First-principles data

CoRh<sub>6</sub>Pt [P4/mmm] was studied in HISS, where its magnetic moment equals 0.48 μB per atom. Within r²SCAN+rVV10, FePt<sub>3</sub> [I4/mmm] ((001) in-plane biaxial strain of +1.5%, no out-of-plane cell relaxation) is found to have a magnetic moment of 1.08 μB per atom. In the lab, unstrained FePt3 (disordered fcc, Fm-3m) shows a saturation moment per atom of 1 μB (disordered by cold working, low temperature). Within DFT-HSE06, RbCrVCl<sub>6</sub> [P-31c] (+1.5% (0001) biaxial strain) is found to have a magnetic moment of 0.67 μB per atom. Within DFT (LDA), FePd<sub>7</sub> [I4/mmm] is found to have a magnetic moment of 0.00 μB per atom. W<sub>3</sub>Co<sub>4</sub>Ag [P3m1] was studied in DFT-r2SCAN, where its magnetic moment equals 0.72 μB per atom. Within DFT-PBEsol, Eu<sub>3</sub>SnZnTe<sub>5</sub> [R3m] (+1.5% (0001) biaxial strain) is found to have a magnetic moment of 2.10 μB per atom. Within DFT-PBEsol, Cr7Ga3 [C2/m] (+4.5% uniaxial strain along [010], other dimensions held) (remark: doubtful) is found to have a magnetic moment of 0.27 μB per atom. YCrCo<sub>6</sub> [P4/mmm] was studied in N12 (remark: doubtful), where its magnetic moment equals 0.53 μB per atom. Within DFT-r2SCAN, MnFe [Cmmm] (remark: doubtful: it relaxed to a cell whose proportions differ from the given one's by over 8%) is found to have a magnetic moment of 1.15 μB per atom. Within DFT (LDA), Mn<sub>2</sub>Hf<sub>2</sub>CSi<sub>2</sub> [I4/mmm] (FM state) is found to have a magnetic moment of 0.21 μB per atom. Within DFT-r2SCAN, Sr<sub>2</sub>Cr<sub>3</sub>As<sub>2</sub>O<sub>2</sub> [I4/mmm] (FM state) is found to have a magnetic moment of 1.00 μB per atom. NiRe2O8 [P-3] (spins parallel) was studied in rev-vdW-DF2, where its magnetic moment equals 0.18 μB per atom. UAuSb<sub>2</sub> [P4/nmm] (+2% (001) biaxial strain) was studied in HSEsol, where its magnetic moment equals 0.00 μB per atom. Measurements on unstrained UAuSb2 (P4/nmm) find a saturation moment per atom of 0.2 μB (1.9 K, spontaneous magnetization). RaSrCaFeS<sub>6</sub> [F-43m] (FM state) was studied in DFT-r2SCAN, where its magnetic moment equals 0.36 μB per atom. Within AM05, Ta<sub>3</sub>Mn<sub>5</sub>Co<sub>3</sub>Zn [P3m1] is found to have a magnetic moment of 0.07 μB per atom. Within MS0, Fe<sub>2</sub>AsTe [P6<sub>3</sub>/mmc] is found to have a magnetic moment of 0.62 μB per atom. Ni<sub>4</sub>Sn [R-3m] (at the lattice parameters of Cu<sub>4</sub>Sn) was studied in DFT (LDA), where its magnetic moment equals 0.34 μB per atom. Within r²SCAN+SOC, Li<sub>3</sub>CeSb<sub>2</sub> [P-3m1] is found to have a magnetic moment of 0.16 μB per atom. H<sub>4</sub>CoNBr<sub>3</sub> [P6<sub>3</sub>] was studied in DFT-HSE06, where its magnetic moment equals 0.33 μB per atom. Within DFT-PBEsol, CrRh<sub>4</sub>RuAl<sub>2</sub> [P4/mmm] is found to have a magnetic moment of 0.29 μB per atom. ScTi<sub>2</sub>VO<sub>6</sub> [R3] (100% unlike-species pairs, R3 ordering) was studied in DFT-HSE06 (remark: doubtful: the run may have ended in a false, metastable or unconverged electronic or spin state), where its magnetic moment equals 0.20 μB per atom. Within LDA+SOC, 1T-VSe2 [P-3m1] (at 0.5 GPa) is found to have a magnetic moment of 0.00 μB per atom. C1 Mn2 [C2/m] (↑↑↓↓ spin order) was studied in AM05, where its magnetic moment equals 0.00 μB per atom. Within MS1, tetramanganese nitride (Mn<sub>4</sub>N) [Pm-3m] ((110) in-plane biaxial strain of +3%, no out-of-plane cell relaxation) is found to have a magnetic moment of 2.11 μB per atom. In the lab, unstrained Mn4N (Pm-3m) shows a saturation moment per atom of 0.228 μB (powder, 77 K, Faraday balance).